DFT results

Compound	Space group	Case	Functional	Remark	Result	expt.
rhombohedral lithium aluminum disulfide (LiAlS2)	R3m, No. 160	(11-20)-oriented surface, 3.8 Å film	PBE	-	mean distance to the nearest neighbour 2.335 Å; distance between the film's outermost nuclei 2.045 Å; shortest distance between two atoms 2.296 Å	-
orthorhombic CoWP	Pnma, No. 62	-	r2SCAN+rVV10	-	density of states within about 0.4 eV of the Fermi level 0.553 states/eV per atom	-
beta-silver selenide	-	-	PBEsol	-	volume 19.1 Å³ per atom	volume = 19.80 Å³/atom (diffraction)
SnTeSe	-	ultrathin sheet	revPBE	doubtful	ionization potential 5.47 eV	-
tetragonal Zr4CAs4	I4/mmm, No. 139	-	PET-OMat-S (machine-learned potential)	without LO-TO splitting	highest zone-center phonon frequency 322 cm⁻¹	-
rhombohedral ordered Sn0.25Si0.25Ge0.5 (11-20) surface	R3m, No. 160	8.2 Å film, hydrogen-capped	PBE	-	electron affinity 3.35 eV	-
Bi3SbSeTe5	P1	Ti substituting for Bi (next to 1 Se and 5 Te), 1 in 9	PBE+D3(BJ)	doubtful: the moment doesn't fit the electron count, so bands are partly filled on this k-mesh	net spin moment of the cell 0.833 μB; largest spin moment on one atom 0.631 μB	-
In2GaAl3P6	Cm	-	PBE	-	formation energy -0.44 eV per atom	-
MnCoGe2	C2/m	-	PBEsol	-	lattice constant a 11.48 Å; lattice constant b 3.835 Å; lattice constant c 4.901 Å; density 8.247 g/cm³; mean distance to the nearest neighbour 2.357 Å; β of the conventional cell 104.8 °	-
wurtzite beryllium oxide (10-10) surface	-	9.3 Å film	AM05	-	electron affinity 1.24 eV	BeO (P63mc): electron affinity = 1.5 eV
MgHgSeTe	R3m	neutral Se vacancy, 28-atom cell, from the pure elements	PBEsol+D3	doubtful: it includes the strain energy of another functional's geometry	formation energy 2.74 eV	-
orthorhombic NbPSe (100) surface	Immm, No. 71	3.4 Å film	PBEsol	-	work function 4.35 eV	-
orthorhombic MgZnHF3	Cmcm, No. 63	-	HSE06@PBE	-	computed band gap 6.91 eV	-
monoclinic TiVSnS6	Cm, No. 8	ultrathin sheet, 1 layer	PBE+D3(BJ)	-	mean distance to the nearest neighbour 2.403 Å; height between the outermost atoms 2.963 Å; lattice constant a 3.422 Å; lattice constant b 18.10 Å	-
rhombohedral tantalum hemicarbide (Ta2C)	R-3m, No. 166	(10-11)-oriented surface, 13.2 Å film	r2SCAN+SOC	doubtful: the cells may differ in a second way, such as a distortion that only some of them made, so their differences needn't come from the stated change	density of states within about 0.2 eV of the Fermi level 0.382 states/eV per atom	-
WMo	Imma	-	MACE-MPA-0 (machine-learned potential)	-	formation energy 0.00 eV per atom	-
monoclinic ordered GeS0.5Se0.5	P21/m, No. 11	-	GW (G0W0 from PBE)	-	computed band gap 1.49 eV	GeS0.5Se0.5 (alloy, Pnma): band gap = 1.28 eV (optical absorption)
rhombohedral AsSbI6	R3, No. 146	ultrathin sheet, 2 layers	PBEsol+D3(BJ)	-	mean electron effective mass 0.37 electron masses	-
löllingite (iron diarsenide)	-	(010)-oriented surface, 9.0 Å film	PET-OMat-S (machine-learned potential)	-	surface energy 1.13 J/m²	-
wurtzite cadmium telluride (10-10) surface	P63mc, No. 186	16.2 Å film	r²SCAN	-	ionization potential 5.54 eV	CdTe (F-43m): ionisation energy = 5.72 eV
tetragonal lithium nickel oxide (LiNiO2)	I41/amd, No. 141	-	PBE	-	density of states within about 0.4 eV of the Fermi level 0.377 states/eV per atom	-
SbTaSe4	Cm	-	LDA	doubtful: it includes the strain energy of another functional's geometry	formation energy -0.39 eV per atom	-
RuPt	P-6m2	(11-20) surface, 6.8 Å film	r2SCAN+rVV10	doubtful: it includes the strain energy of another functional's geometry	surface energy 2.82 J/m²	-
monoclinic NaSb	P21/c, No. 14	neutral O_i center, 32-atom cell	B3LYP+D3(BJ)	-	computed widest gap near the Fermi level 1.490 eV; computed gap between filled and empty levels 1.490 eV	undoped NaSb (P21/c): band gap = 0.82 eV
hexagonal NaNbSeS (11-20) surface	P-6m2, No. 187	3.4 Å film	PBE	doubtful	work function 3.68 eV	-
wurtzite AlP	P63mc	(10-10) surface, 6.7 Å film	r2SCAN+D4	-	ionization potential 5.98 eV	-
orthorhombic Fe2PtPd	Pmmm, No. 47	-	PBEsol	-	density of states within about 0.2 eV of the Fermi level 0.646 states/eV per atom; mean Fermi velocity 4.466 10⁵ m/s; spin polarisation near the Fermi level -46.59 %; largest spin moment on one atom 2.942 μB	-
Pb2STe	R-3m	Se substituting for S, 1 in 7	revPBE	doubtful: it includes the strain energy of another functional's geometry	substitution energy -0.12 eV	-
tetragonal SrCaSbI (110) surface	P4/mmm, No. 123	13.2 Å film	PBE+D3(BJ)	-	electron affinity 3.16 eV	-
orthorhombic LaNi2SiGe	Fmm2, No. 42	-	PBEsol	-	energy of mixing from LaNi2Ge2 and LaNi2Si2 in the I4/mmm structure -0.268 meV/atom	-
orthorhombic ordered Mg0.5Cd0.5SnO3	Pmc21, No. 26	-	PBE	-	formation energy -1.70 eV per atom	-
rhombohedral ordered Sc0.6Al0.4N	R-3m, No. 166	neutral v_Al center, 40-atom cell, from the pure elements	PBE	-	formation energy 7.58 eV	-